First-principles data

- TiSSe, nanosheet: vdW-DF-C09 directionally averaged hole effective mass (harmonic mean) 0.396 m_0
- PbSi$_3$C$_2$Ge$_2$ [Cmm2]: PET-MAD-S 1.6 (machine-learned potential) bulk modulus B$_0$ 93 GPa
- MnTiLa$_2$O$_6$ [Fm$\bar{3}$m]: DFT-r2SCAN N(E) within ~0.2 eV of E$_F$ 0.278 states/eV per atom, spin polarization near E$_F$ -96.00 %, maximum atom-resolved spin moment 1.483 μ_B
- Sn$_2$Ni$_3$Mn$_3$ [Amm2], +2.4% (001) biaxial strain: vdW-DF-C09 net magnetic moment μ 0.96 μB per atom; vs experiment: unstrained Ni1.5Mn1.5Sn (alloy, Fm-3m): saturation moment per atom 1 μB (3 K, SQUID M(H) extrapolated from 7 T to zero field)
- NbCrCN [R3m]: DFT-r2SCAN maximum atom-resolved spin moment 2.434 μ_B
- ZrMg$_2$O$_4$ [Imma]: DFT-PBEsol a-axis lattice constant 6.047 Å, b-axis length 6.306 Å, c lattice constant 8.652 Å, ρ$_{calc}$ 4.103 g/cc, mean NN distance 2.036 Å, smallest first-neighbour distance of oxygen 2.014 Å
- TbH2 [Fm-3m], -2.25% biaxial strain in the (111) plane: DFT-PBEsol (remark: not the ground state) volume 11.2 Å^3/atom; vs experiment: unstrained TbH2 (Fm-3m): volume 12.03 Å³/atom (diffraction)
- Ga3AlP4 [Cm], +3% biaxial strain in the (001) plane, other dimensions held: MACE-MPA-0 (machine-learned potential) total energy per atom referenced to zero strain 22.27 meV atom⁻¹, half-trace of the in-plane stress tensor (compression negative) 5.353 GPa